Calculated properties

| Formula | Symmetry | Case | Method | Remark | Result | experimental value |
|---|---|---|---|---|---|---|
| Cu | Fm-3m | - | revTPSS | - | K0 178 GPa | bulk modulus = 142 GPa (isothermal) |
| AgAlO2 | R-3m | - | CHGNet 0.3.0 (machine-learned potential) | - | V/N 10.9 A^3/atom | AgAlO2 (P63/mmc): volume = 11.09 Å³/atom (diffraction) |
| GeSe | - | atomically thin sheet, uniaxial strain of +3% parallel to the shortest primitive vector | PBEsol | - | strain energy 4.542 meV/atom; σ2D (uniaxial, tensile positive) 1.277 N/m | - |
| La2FeCoSi2 | P-4m2 | - | PBE | - | unit cell dimension a 4.032 Å; lattice parameter c 7.394 Å; ρ_calc 6.200 g cm⁻³; average distance from each atom to its closest neighbor 2.566 Å; min. La–1NN distance 3.048 Å; longest La bond length in the first coordination shell 3.444 Å | - |
| ordered Sc₀.₇₅Ga₀.₂₅N | Pmmm | - | optB88-vdW | - | calculated E_gap 0.52 eV | - |
| ordered Na₀.₇₅Li₀.₂₅I | P-43m | - | MACE-MPA-0 (machine-learned potential) | - | longitudinal acoustic velocity (polycrystalline average) 2.404 km/s; transverse wave speed cT in a polycrystalline solid 0.951 km/s; Debye temperature (elastic) 91.77 K | - |
| Cd2PCl | - | sheet | PBE | doubtful | ionization energy 4.60 eV | - |
| ZnGeN₂ | R3m | - | PET-OMat-S (machine-learned potential) | - | K0 142 GPa | - |
| M'-type YTaO₄ | - | - | TPSS | - | calculated E_gap 4.17 eV | optical gap = 5.1 eV (at an unstated temperature, from absorption and luminescence, on a powder) |
| Ni3MgO4 | Pm-3n | - | PBE | - | formation enthalpy -1.24 eV/atom | - |
| VCoSi | F-43m | - | PBEsol | - | single-crystal elastic constant C44 118.2 GPa | - |
| half-Heusler ScNiBi | F-43m | -2.4% biaxial strain in the (001) plane | LDA | - | lowest q = 0 optical phonon frequency ν_opt (minus sign if imaginary) 188.0 1/cm | - |